DFT results

- cubic VFeSb: DFT-PBEsol density ρ 8.082 g cm⁻³, average distance from each atom to its closest neighbor 2.480 Å, cell parameter a 5.727 Å, average distance from the V site to its 4 nearest neighbors 2.480 Å [experiment: a = 5.82 Å (powder)]
- TaNb$_2$N$_3$ (space group P$\bar{3}$m1), at 5 GPa: vdW-DF DOS within ~0.2 eV of E$_F$ 0.448 states/eV per atom
- BeCd$_2$HgTe$_4$ (space group Pm): DFT-PBE heat of formation -0.32 eV atom⁻¹
- TiTaAl2 (space group P3m1): DFT-PBEsol DOS within ~0.4 eV of E$_F$ 0.839 states/eV per atom
- Sc$_3$InAl$_2$N$_6$ (space group C2): r2SCAN+rVV10 electron band mass 0.49 m₀
- Na$_4$Br$_3$Cl (space group Pm$\bar{3}$m), -1% biaxial strain in the (001) plane: DFT-r2SCAN m$_h$* (harmonic average over directions) 1.070 m₀, energy relative to the unstrained structure 1.135 meV per atom, ⟨σ$_∥$⟩ (tension positive) -0.646 GPa
- AuIn (space group P3m1), -3% biaxial strain in the (0001) plane, other dimensions held: DFT-PBE average distance from each atom to its closest neighbor 2.851 Å, shortest bond length from Au to its first coordination sphere 2.778 Å, distance from Au to its farthest first-shell neighbor 2.851 Å
- Si$_2$CGe (space group Cm), -2% biaxial strain in the (010) plane: CHGNet 0.3.0 (machine-learned potential) (remark: doubtful: it relaxed to a cell whose proportions differ from the given one's by over 8%) energy relative to the unstrained structure 8.080 meV per atom, ⟨σ$_∥$⟩ (tension positive) -4.243 GPa
- CdI2-type MgI2 (space group P-3m1), +2.4% biaxial strain in the (0001) plane: PBE+D3 (remark: doubtful; without LO-TO splitting) highest Γ-point phonon frequency 245 1/cm
- Cs3Sb2I9 (space group P-3m1), +2.4% biaxial strain in the (0001) plane, other dimensions held: SevenNet-l3i5 (machine-learned potential) energy relative to the unstrained structure 1.761 meV per atom, ⟨σ$_∥$⟩ (tension positive) 0.213 GPa
- Cd$_4$S$_3$Se (space group Pmm2), -0.8% biaxial strain in the (001) plane: DFT-PBE lowest zone-center optical phonon frequency (negative if imaginary) 40.62 1/cm
- Pb$_4$SSe$_2$Te (space group P3m1): PET-OMAD-S (machine-learned potential) lowest zone-center optical phonon frequency (negative if imaginary) 23.75 1/cm